Y<sub>13</sub>Co<sub>18</sub>H<sub>24</sub> (space group P4/mmm)
functional: a learned potential, on a structure that the potential relaxed and DFT didn't
V<sub>MLIP</sub> (MLIP-relaxed geometry, not DFT-relaxed): 11.60 Å^3/atom
MLIP formation energy (MLIP-relaxed structure, no DFT relaxation): -0.478 eV per atom
ML-potential decomposition energy (negative if stable, structure relaxed by the potential and not by DFT): 50 meV/atom

MnN (space group Pmn21)
functional: GGA-PBEsol
volume: 9.5 Å^3/atom

Ti<sub>2</sub>CrSn<sub>4</sub> (space group Ama2)
functional: r2SCAN meta-GGA
D<sub>calc</sub>: 7.10 g cm⁻³
energy relative to competing phases: 113 meV/atom
atomization energy per atom: 3.80 eV per atom
DOS(E<sub>F</sub>): 0.56 per eV per atom

GeO<sub>2</sub> (space group I4<sub>1</sub>/amd)
functional: a fit to the RPA's screening (on r2SCAN's bands)
reciprocal screening length: 1.47 Å⁻¹

Ba<sub>5</sub>Sb<sub>2</sub>Te<sub>4</sub> (space group R-3m)
functional: HSE06 with spin-orbit coupling
decrease in the HSE06 bandgap on including SOC: 0.00 eV
band gap calculated using HSE06 without spin–orbit coupling: 0.00 eV

CoMnSc<sub>2</sub>O<sub>6</sub> (space group P31m)
functional: r2SCAN+U
remark: the magnetic order is undecided
largest site-resolved magnetic moment: 3.22 μ_B
magnetization: 0.22 T
energy of the lowest non-ferromagnetic order relative to the ferromagnetic state: -26 meV per magnetic atom

MnFeScRhO<sub>6</sub> (space group P3m1)
functional: r2SCAN+U
computed energy gap: 0.86 eV

antiperovskite Sr<sub>3</sub>PbO
functional: r2SCAN+rVV10
D<sub>calc</sub>: 5.94 g cm⁻³
energy relative to competing phases: -56 meV/atom
atomization energy per atom: 4.06 eV per atom
DOS(E<sub>F</sub>): 0.00 per eV per atom

Cu<sub>2</sub>Mg<sub>2</sub>O<sub>3</sub> (space group Pmn2<sub>1</sub>)
functional: r2SCAN meta-GGA
net spin moment: 0.00 μB per atom

AuSnBO<sub>4</sub> (space group P2<sub>1</sub>/c)
functional: r2SCAN+rVV10
D<sub>calc</sub>: 8.21 g cm⁻³
energy relative to competing phases: 99 meV/atom
atomization energy per atom: 5.25 eV per atom

AgMnSbO<sub>4</sub>F<sub>2</sub> (space group P-1)
functional: r2SCAN+U+rVV10
volume: 11.6 Å^3/atom

Tl<sub>2</sub>Cd<sub>3</sub>Te<sub>4</sub> (space group Ibam)
functional: r2SCAN+rVV10
net spin moment: 0.00 μB per atom

Mg<sub>3</sub>TaO<sub>5</sub> (space group P2/c)
functional: r2SCAN meta-GGA
volume: 10.5 Å^3/atom

Ag<sub>2</sub>TaXeF<sub>11</sub> (space group Cm)
functional: r2SCAN+rVV10
volume: 14.9 Å^3/atom

YZrNi<sub>2</sub>Si<sub>2</sub> (space group P6<sub>3</sub>/mmc)
functional: r2SCAN meta-GGA
net spin moment: 0.00 μB per atom

ordered Rb<sub>0.25</sub>K<sub>0.5</sub>Li<sub>0.25</sub>Ge<sub>0.5</sub>Si<sub>0.5</sub> (space group Pnma)
functional: HSE06 hybrid DFT
computed energy gap: 2.00 eV

AgMg<sub>2</sub>(PO<sub>4</sub>)<sub>2</sub> (space group P2<sub>1</sub>/c)
functional: r2SCAN meta-GGA
formation energy from the elements: -2.37 eV per atom

GaAl<sub>2</sub>BN<sub>4</sub> (space group Pmn2<sub>1</sub>)
functional: r2SCAN meta-GGA
volume: 9.3 Å^3/atom

CaCO<sub>3</sub> (space group C222<sub>1</sub>)
functional: r2SCAN meta-GGA
volume: 10.1 Å^3/atom
measured: CaCO3 (R-3c): volume = 12.14 Å³/atom (diffraction)

Cr<sub>2</sub>Se<sub>3</sub> (space group P-31c)
functional: r2SCAN meta-GGA
net spin moment: 1.20 μB per atom

MnZn2P2 (space group P-3m1)
functional: r2SCAN+rVV10
formation energy from the elements: -0.30 eV per atom

MnF<sub>3</sub> (space group I4<sub>1</sub>/a)
functional: r2SCAN+U+rVV10
largest site-resolved magnetic moment: 3.30 μ_B
magnetization: 0.67 T
energy of the lowest non-ferromagnetic order relative to the ferromagnetic state: 13 meV per magnetic atom
measured: MnF3 (monoclinic, C2/c): ordered moment = 4 μB (for Mn, 4.2 K)

IrTaO<sub>5</sub> (space group P2/m)
functional: r2SCAN+rVV10
formation energy from the elements: -1.88 eV per atom

La<sub>3</sub>Ag<sub>3</sub>Al<sub>2</sub> (space group Pmm2)
functional: r2SCAN meta-GGA
volume: 25.1 Å^3/atom

Ga<sub>2</sub>Ge<sub>7</sub> (space group Pmna)
functional: r2SCAN meta-GGA
D<sub>calc</sub>: 5.36 g cm⁻³
energy relative to competing phases: 30 meV/atom
atomization energy per atom: 3.62 eV per atom
DOS(E<sub>F</sub>): 0.12 per eV per atom

Au2O (space group Pn-3m)
functional: r2SCAN+U
net spin moment: 0.00 μB per atom

Pd<sub>2</sub>C (space group Pnnm)
functional: r2SCAN meta-GGA
D<sub>calc</sub>: 9.92 g cm⁻³
energy relative to competing phases: 432 meV/atom
atomization energy per atom: 4.84 eV per atom
DOS(E<sub>F</sub>): 0.18 per eV per atom

Ni2GeTe5 (space group P3m1)
functional: r2SCAN+rVV10
D<sub>calc</sub>: 7.20 g cm⁻³
energy relative to competing phases: 25 meV/atom
atomization energy per atom: 3.48 eV per atom
DOS(E<sub>F</sub>): 0.45 per eV per atom

CaLa3Fe2Ti2P2N6 (space group P4mm), j: 0.94, double counting: fixed, bands: pbesol, kelvin: 600
functional: PBEsol+DMFT at 600 K with J = 0.94 eV and a fixed double counting
smaller of the magnetic-ion shares of the valence and conduction band edge states in DMFT, taken as 0 when no gap exists or a wide band sets it: 0.00 %

RuRe<sub>2</sub>O<sub>6</sub> (space group P4<sub>2</sub>/mnm)
functional: r2SCAN meta-GGA
formation energy from the elements: -1.46 eV per atom

Mn<sub>5</sub>AgAs<sub>2</sub> (space group P2/c)
functional: r2SCAN+rVV10
D<sub>calc</sub>: 7.24 g cm⁻³
energy relative to competing phases: 50 meV/atom
atomization energy per atom: 3.56 eV per atom
DOS(E<sub>F</sub>): 0.43 per eV per atom

YCoC<sub>2</sub> (space group Amm2)
functional: derived from VASP (r2SCAN) and from the RPA on formation and cohesion (on r2SCAN's orbitals)
discrepancy in energy of formation between the random-phase approximation and the exchange-correlation functional: 0.03 eV per atom